{"formula": "trigonal HgCdSeTe", "sg": "No. 156", "xc": "r2SCAN", "volume per atom [Å³ per atom]": 32.2}
{"formula": "cubic BaFeO3", "sg": "Pm-3m", "case": "no spin", "xc": "r2SCAN", "volume per atom [Å³ per atom]": 11.7, "expt.": "BaFeO3 (R3m): volume = 13.08 Å³/atom (293 K, diffraction)"}
{"formula": "orthorhombic intermetallic Ba₂Sn₃", "sg": "No. 71", "case": "-0.8% (010) biaxial strain", "xc": "PET-OMat-S (machine-learned potential)", "strain energy Es [meV atom⁻¹]": 0.978, "mean biaxial stress (tension positive) [GPa]": -0.534}
{"formula": "Ge3Sn", "sg": "P-4m2", "xc": "PBEsol", "volumetric mass density [g/cc]": 5.439, "average nearest-neighbor distance [angstrom]": 2.541, "length of lattice vector a [angstrom]": 4.174, "c [angstrom]": 11.80, "⟨dNN⟩ (Sn site, 4-fold coordination) [angstrom]": 2.614}
{"formula": "orthorhombic strontium aluminum arsenide (Sr₃AlAs₃)", "sg": "No. 64", "case": "-4.5% uniaxial deformation along [100], cell otherwise fixed", "xc": "r2SCAN", "direction-averaged hole mass mh (harmonic mean) [m_0]": 0.506, "strain energy Es [meV atom⁻¹]": 18.26, "uniaxial tensile stress (negative in compression) [GPa]": -4.743}
{"formula": "tetragonal gallium aluminum arsenide (Ga₂AlAs₃)", "sg": "No. 115", "case": "+1.5% (110) biaxial strain", "xc": "PET-MAD-S 1.6 (machine-learned potential)", "strain energy Es [meV atom⁻¹]": 3.339, "mean biaxial stress (tension positive) [GPa]": 1.528}
{"formula": "Pd4GeHf", "sg": "P-6m2", "xc": "SevenNet-l3i5 (machine-learned potential)", "volume per atom [Å³ per atom]": 16.2}
{"formula": "orthorhombic tantalum tungsten silicide (TaW₃Si₈)", "sg": "No. 71", "xc": "PET-OMat-S (machine-learned potential)", "enthalpy of formation [eV per atom]": -0.34}
{"formula": "monoclinic Ge₃Si₃N₈", "sg": "No. 5", "case": "+2.4% uniaxial deformation along [001], cell otherwise fixed", "xc": "HSE06@PBE", "computed band gap Eg [eV]": 4.46}
{"formula": "orthorhombic rubidium europium tantalum oxide (Rb₂EuTa₂O₇)", "sg": "No. 63", "xc": "PBE+U", "magnetic moment [μB per atom]": 0.58}
{"formula": "tetragonal indium aluminum arsenide (In₂AlAs₃)", "sg": "No. 119", "xc": "PBE+D3(BJ)", "polycrystalline shear modulus in the Voigt-Reuss-Hill approximation [GPa]": 29.83, "E_Hill [GPa]": 76.65, "elastic stiffness coefficient c11 [GPa]": 106.6, "elastic stiffness coefficient c12 [GPa]": 26.17, "elastic stiffness coefficient c13 [GPa]": 46.13}
{"formula": "orthorhombic titanium zirconium oxide (TiZr₂O₆)", "sg": "No. 71", "xc": "LDA", "remark": "doubtful", "CBM effective mass [m_0]": 2.10}
{"formula": "NaCl-type CdTe", "xc": "r2SCAN", "D(E) averaged from about 0.2 eV below to about 0.2 eV above EF [states/eV per atom]": 0.339, "mean Fermi velocity ⟨vF⟩ [10⁵ m/s]": 5.167}
{"formula": "monoclinic InGaO₃", "xc": "MACE-MPA-0 (machine-learned potential)", "volume per atom [Å³ per atom]": 12.9, "expt.": "InGaO3 (P63/mmc): volume = 11.42 Å³/atom (diffraction)"}
{"formula": "orthorhombic lead strontium hafnium oxide (PbSrHf₂O₆)", "sg": "No. 25", "xc": "MACE-MPA-0 (machine-learned potential)", "volume per atom [Å³ per atom]": 14.4}
{"formula": "bcc As", "xc": "AM05", "volume per atom [Å³ per atom]": 17.9, "expt.": "As (R-3m): volume = 21.53 Å³/atom (diffraction)"}
{"formula": "zirconium sulfide (ZrS₂)", "case": "two-dimensional crystal, in-plane εxx = εyy = +2%", "xc": "r2SCAN", "min. optical phonon freq. at Γ (imag. as negative) [cm⁻¹]": 148.3}
{"formula": "hexagonal magnesium sulfide (MgS)", "sg": "No. 186", "xc": "PBE", "enthalpy of formation [eV per atom]": -1.42, "expt.": "MgS (Fm-3m): formation enthalpy = -347 kJ/mol (298 K)"}
{"formula": "KYS2", "sg": "R-3m", "case": "+1% uniaxial strain along [11-20]", "xc": "WC", "strain energy Es [meV atom⁻¹]": 0.633, "uniaxial tensile stress (negative in compression) [GPa]": 0.799}
{"formula": "β′-MoO₃", "case": "-0.5% (001) biaxial strain", "xc": "PBEsol", "length of lattice vector a [angstrom]": 7.219, "cell length b [angstrom]": 7.612, "c [angstrom]": 10.65, "volumetric mass density [g/cc]": 4.424, "average nearest-neighbor distance [angstrom]": 1.770, "minimum first-shell distance around O [angstrom]": 1.729, "expt.": "MoO3 (P21/c): a = 7.425 Å (neutron powder diffraction, on the paper's own axes); unstrained MoO3 (orthorhombic, Pnma): density = 4.71 g/cm³"}
{"formula": "orthorhombic titanium silicide (TiSi)", "sg": "No. 65", "case": "+2.4% equibiaxial strain in (100), other strain components zero", "xc": "PBEsol", "remark": "without LO-TO splitting", "maximum zone-center phonon frequency (no LO-TO splitting) [cm⁻¹]": 329}
{"formula": "YNbSe2Te2", "sg": "P-6m2", "xc": "SCAN", "remark": "doubtful", "D(E) averaged from about 0.2 eV below to about 0.2 eV above EF [states/eV per atom]": 0.880}
{"formula": "cubic SrHfO3", "sg": "Pm-3m", "case": "at 5 GPa", "xc": "PET-OMat-S (machine-learned potential)", "min. optical phonon freq. at Γ (imag. as negative) [cm⁻¹]": 36.76}
{"formula": "IrCoNi6Si8", "sg": "Pm", "xc": "PBE", "remark": "doubtful: it includes the strain energy of another functional's geometry", "enthalpy of formation [eV per atom]": -0.52}
{"formula": "trigonal intermetallic In₃Au₂CuSn₆", "sg": "No. 164", "xc": "PBE", "volumetric mass density [g/cc]": 7.888, "average nearest-neighbor distance [angstrom]": 2.865, "length of lattice vector a [angstrom]": 4.485, "c [angstrom]": 18.30, "⟨dNN⟩ (In site, 8-fold coordination) [angstrom]": 3.179}
{"formula": "rhombohedral SnSi₄C₃Ge₂", "sg": "No. 160", "xc": "PET-OMat-S (machine-learned potential)", "volume per atom [Å³ per atom]": 15.6}
{"formula": "monoclinic Ge₅Si₃", "sg": "No. 8", "case": "-4.5% (001) biaxial strain", "xc": "PBE", "volume per atom [Å³ per atom]": 21.1}
{"formula": "monoclinic intermetallic TiNbAl₆", "sg": "No. 12", "case": "-2% (100) biaxial strain", "xc": "MACE-MPA-0 (machine-learned potential)", "strain energy Es [meV atom⁻¹]": 14.32, "mean biaxial stress (tension positive) [GPa]": -7.793}
{"formula": "orthorhombic intermetallic AuCuSn₂", "sg": "No. 51", "xc": "PBEsol", "D(E) averaged from about 0.2 eV below to about 0.2 eV above EF [states/eV per atom]": 0.348}
{"formula": "GeHf5N8", "sg": "Pm", "xc": "HSE06@PBE", "computed band gap Eg [eV]": 2.28}
{"formula": "1T-HfSe₂", "sg": "No. 164", "case": "+3% (0001) biaxial strain", "xc": "optB88-vdW", "remark": "without LO-TO splitting", "maximum zone-center phonon frequency (no LO-TO splitting) [cm⁻¹]": 196}
{"formula": "monoclinic indium aluminum telluride (InAlTe₃)", "sg": "No. 8", "xc": "PBE+D3(BJ)", "volume per atom [Å³ per atom]": 29.0}